{"formula": "ordered AgSn₀.₅Ge₀.₅Se₂", "sg": "#23", "xc": "r2SCAN+rVV10", "mean atomic volume [Å³ per atom]": 24.5}
{"formula": "Y₂NiIr intermetallic", "sg": "#26", "case": "treated as non-magnetic", "xc": "r²SCAN", "mean atomic volume [Å³ per atom]": 20.9}
{"formula": "AgF4", "sg": "R-3m", "xc": "GGA-PBE", "mean atomic volume [Å³ per atom]": 19.1}
{"formula": "cadmium manganese iodide CdMnI₄", "sg": "#8", "xc": "r2SCAN+rVV10", "mean atomic volume [Å³ per atom]": 42.0}
{"formula": "beta-magnesium arsenide", "xc": "HSE", "mean atomic volume [Å³ per atom]": 21.2, "observed": "Mg3As2 (Pn-3m): volume = 22.70 Å³/atom (diffraction)"}
{"formula": "MnHfF6", "sg": "Fm-3m", "xc": "r2SCAN+U+rVV10", "mean atomic volume [Å³ per atom]": 17.2}
{"formula": "Cs5K2Fe2F11", "sg": "I4mm", "xc": "r2SCAN+U", "mean atomic volume [Å³ per atom]": 20.5}
{"formula": "CsTlBr3", "sg": "Fm-3m", "xc": "HSEsol", "mean atomic volume [Å³ per atom]": 38.5}
{"formula": "ε-bismuth oxide", "sg": "#56", "xc": "r2SCAN+rVV10", "mean atomic volume [Å³ per atom]": 17.3, "observed": "volume = 17.62 Å³/atom (293 K, diffraction)"}
{"formula": "ordered Rb₀.₅K₀.₅AuTe", "sg": "#38", "xc": "r2SCAN+rVV10", "mean atomic volume [Å³ per atom]": 35.5}
{"formula": "Y7Te8I5", "sg": "Cm", "xc": "r2SCAN+rVV10", "mean atomic volume [Å³ per atom]": 40.2}
{"formula": "scandium nickel copper silicide Sc₃NiCuSi", "sg": "#5", "xc": "r²SCAN", "mean atomic volume [Å³ per atom]": 17.5}
{"formula": "manganese beryllium silicide Mn₉Be₅Si₁₃", "sg": "#107", "xc": "r²SCAN", "mean atomic volume [Å³ per atom]": 10.4}
{"formula": "ordered Cs₀.₅Na₂.₅P", "sg": "#156", "xc": "r²SCAN", "mean atomic volume [Å³ per atom]": 28.7}
{"formula": "lithium titanium oxide Li₅Ti₃O₈", "sg": "#22", "xc": "r²SCAN", "mean atomic volume [Å³ per atom]": 8.8}
{"formula": "B33 NiZr", "xc": "r²SCAN", "mean atomic volume [Å³ per atom]": 16.5, "observed": "volume = 16.65 Å³/atom (diffraction)"}